We ran DFT-r2SCAN on In3GaN4 (space group Pm) (+3% uniaxial strain along [010], other dimensions held) and found that its mean NN distance is 2.071 angstrom, its shortest Ga–X distance (X in the first shell) is 1.957 angstrom and its first-shell Ga bond distance (max.) is 2.073 angstrom. When rhombohedral Bi2 Ca1 O4 (space group R3m, no. 160) is calculated with DFT-PBE (remark: without LO-TO splitting), the highest-frequency Γ mode without LO–TO splitting is 499 1/cm. We ran DFT-PBE on trigonal As1 Cu1 Ni1 Sb1 (space group P3m1, no. 156) and found that its average volume per atom is 17.5 Å3/atom. We ran PET-OMat-S (machine-learned potential) on rhombohedral Al4 C2 Ge1 (space group R3m, no. 160) (remark: without LO-TO splitting) and found that its highest-frequency Γ mode without LO–TO splitting is 805 1/cm. When wurtzite CdSe (space group P63mc, no. 186) is calculated with GW (G₀W₀@LDA), the calculated minimum direct energy gap is 1.045 eV. In the lab, it shows a band gap of 1.74 eV (α, 298 K). We ran SevenNet-l3i5 (machine-learned potential) on Tl2SbBi (space group P-4m2) and found that its incompressibility is 25 GPa. We ran MACE-MPA-0 (machine-learned potential) on monoclinic Cr1 Mo2 N4 Nb1 (space group P2/m, no. 10) (-1.5% biaxial strain in the (100) plane) and found that its strain energy is 9.512 meV per atom and its mean in-plane stress σ∥ (positive = tensile) is -10.49 GPa. We ran DFT-PBEsol on a sheet of BiCl3 (-1.2% biaxial strain in its plane) and found that its EA is 4.26 eV. We ran vdW-DF-C09 on multilayer Ti3C2 MXene and found that its electronic density of states near the Fermi level (within about 0.2 eV) is 0.357 states/eV per atom. When trigonal Mg1 Ni2 O3 (space group P-3m1, no. 164) (-3% biaxial strain in the (0001) plane, other dimensions held) is calculated with rigid-ion Morse (force field) (remark: without LO-TO splitting), the highest-frequency Γ mode without LO–TO splitting is 771 1/cm. We ran DFT-PBE on monoclinic Bi2 Cu1 Mg4 Sb3 (space group Pm, no. 6) and found that its heat of formation is -0.06 eV per atom. We ran DFT-PBEsol on rhombohedral Al1 O3 Sc1 (space group R32, no. 155) (+1% uniaxial strain along [0001]) and found that its calculated minimum direct energy gap is 4.539 eV. When tetragonal Ba1 Ca1 O2 (space group P4/mmm, no. 123) is calculated with DFT-PBE, the lowest optical phonon frequency at Γ (imaginary shown as negative) is -207.5 1/cm and the average electronic part of the relative permittivity is 4.109. When orthorhombic Au1 Fe1 O1 S1 (space group Cmme, no. 67) is calculated with DFT-HSE06, the maximum spin magnetic moment on a single atom is 3.789 μ_B. We ran PET-OMat-S (machine-learned potential) on rhombohedral Bi2 Fe1 O6 Ru1 (space group R3, no. 146) (remark: without LO-TO splitting) and found that its highest-frequency Γ mode without LO–TO splitting is 609 1/cm. We ran DFT-PBEsol on orthorhombic Ca1 O6 Sr1 Ti2 (space group Amm2, no. 38) and found that its lowest optical phonon frequency at Γ (imaginary shown as negative) is -40.19 1/cm. We ran PBE+D3(BJ) on tetragonal Cu2 F1 N1 (space group P-4m2, no. 115) (at 15 GPa) and found that its electronic density of states near the Fermi level (within about 0.2 eV) is 0.291 states/eV per atom and its Fermi velocity averaged over the Fermi surface is 3.768 10⁵ m/s. We ran DFT (LDA) on WMoSSe3 (space group P3m1) (+2% uniaxial strain along [11-20], other dimensions held) and found that its calculated minimum direct energy gap is 1.000 eV. When monoclinic Hf1 Mg4 O8 Si1 (space group C2/m, no. 12) (at 8 GPa) is calculated with DFT-r2SCAN, the electron band mass is 0.49 mₑ. We ran r²SCAN+D3(BJ) on hexagonal Mo1 S4 Sn1 (space group P-6m2, no. 187) and found that its average volume per atom is 20.0 Å3/atom. When CaF2-type CoSi2 (-0.5% biaxial strain in the (111) plane) is calculated with SevenNet-l3i5 (machine-learned potential), the strain energy is 0.467 meV per atom and the mean in-plane stress σ∥ (positive = tensile) is -1.158 GPa. We ran DFT-PBEsol on SrH2 (space group Pnma) (on the lattice of BaH2) and found that its mean NN distance is 2.573 angstrom and its average distance from the Sr site to its 9 nearest neighbors is 2.739 angstrom. When Pb3SnS4 (space group P4/mmm) is calculated with DFT-PBEsol, the average volume per atom is 25.1 Å3/atom. When MoRuCuAl6 (space group I4mm) is calculated with DFT (LDA), the electronic density of states near the Fermi level (within about 0.2 eV) is 0.398 states/eV per atom. We ran PBE+D3 on CdSnO3 (space group Pnma) (remark: doubtful: it includes the strain energy of another functional's geometry) and found that its heat of formation is -1.48 eV per atom. When rhombohedral Cd1 Pb1 S1 Se1 (space group R3m, no. 160) is calculated with LAK, the hole conductivity effective mass (directional harmonic mean) is 0.591 mₑ. We ran DFT-HSE06 on trigonal Se (space group P3121) and found that its calculated minimum direct energy gap is 1.918 eV. In the lab, it shows a smallest direct gap of 1.95 eV (at an unstated temperature). When an isolated sheet of Nb1 S6 W1 Zr1 (on the lattice of NbWReS6) is calculated with DFT-PBE, the electronic density of states near the Fermi level (within about 0.2 eV) is 0.421 states/eV per atom. We ran DFT (LDA) on orthorhombic Al3 Ga1 Ti4 (space group Pmmm, no. 47) (+1.5% biaxial strain in the (010) plane, other dimensions held) (remark: doubtful: it includes the strain energy of another functional's geometry) and found that its strain energy is 28.37 meV per atom. We ran DFT (LDA) on LaGdO2Se (space group P3m1) and found that its net magnetization is 1.40 μB/atom. When tetragonal Ni2 Si2 Y1 (space group I4/mmm, no. 139) (on the lattice of YPd2Si2) is calculated with DFT-PBEsol, the mean NN distance is 2.523 angstrom and the average distance from the Ni site to its 4 nearest neighbors is 2.359 angstrom. We ran SevenNet-0 (machine-learned potential) on monoclinic Ge2 Pd1 Pt3 Si2 (space group Pm, no. 6) (+1% biaxial strain in the (001) plane) and found that its strain energy is 0.951 meV per atom and its mean in-plane stress σ∥ (positive = tensile) is 0.908 GPa.